{"compound": "β-FeB", "method": "SevenNet-l3i5 (machine-learned potential)", "V/N [Å³/atom]": 8.0, "measured": "volume = 8.23 Å³/atom (300 K, diffraction)"}
{"compound": "trigonal WSiC2", "space_group": "P3m1", "method": "PET-OMat-S (machine-learned potential)", "Voigt–Reuss–Hill shear modulus [GPa]": 73.74, "VRH-averaged elastic modulus E [GPa]": 198.9, "elastic stiffness coefficient c11 [GPa]": 337.5, "elastic stiffness coefficient c12 [GPa]": 145.4, "elastic stiffness coefficient c13 [GPa]": 138.4, "elastic stiffness coefficient c33 [GPa]": 468.3}
{"compound": "tetragonal TaN", "space_group": "I4_1md", "system": "-1% biaxial strain in the (110) plane", "method": "GGA-PBE", "V/N [Å³/atom]": 10.8, "measured": "unstrained TaN (P6/mmm): volume = 11.28 Å³/atom (diffraction)"}
{"compound": "YMn2Al3", "space_group": "P6/mmm", "method": "DFT-LDA", "remark": "doubtful: it includes the strain energy of another functional's geometry", "ΔHf [eV/atom]": -0.20}
{"compound": "monoclinic Sn3SiO8", "space_group": "C2", "method": "rigid-ion Morse (force field)", "V/N [Å³/atom]": 12.4}
{"compound": "BaSrRuTiO6", "space_group": "F-43m", "method": "MACE-MPA-0 (machine-learned potential)", "ΔHf [eV/atom]": -2.59}
{"compound": "monoclinic Hf2Ta3WC6", "space_group": "C2", "method": "SevenNet-l3i5 (machine-learned potential)", "V/N [Å³/atom]": 11.5}
{"compound": "CdHg2Zn3O6", "space_group": "Cm", "method": "SevenNet-l3i5+D3(BJ) (machine-learned potential)", "remark": "without LO-TO splitting", "highest Γ-point phonon frequency [cm⁻¹]": 531}
{"compound": "BaGeP2O8", "space_group": "C2/m", "system": "on the lattice of BaMoP2O8", "method": "HSEsol", "calculated Eg [eV]": 5.51}
{"compound": "trigonal NiPd", "space_group": "P-3m1", "method": "PET-OMat-S (machine-learned potential)", "V/N [Å³/atom]": 13.2}
{"compound": "half-Heusler YbNiSb", "system": "+1.2% biaxial strain in the (001) plane", "method": "GGA-PBEsol", "V/N [Å³/atom]": 20.9, "measured": "unstrained YbNiSb (F-43m): volume = 20.23 Å³/atom (diffraction)"}
{"compound": "In", "space_group": "I4/mmm", "method": "MS2", "calculated Eg [eV]": 0.00, "measured": "band gap = 0 eV (a metal, no gap)"}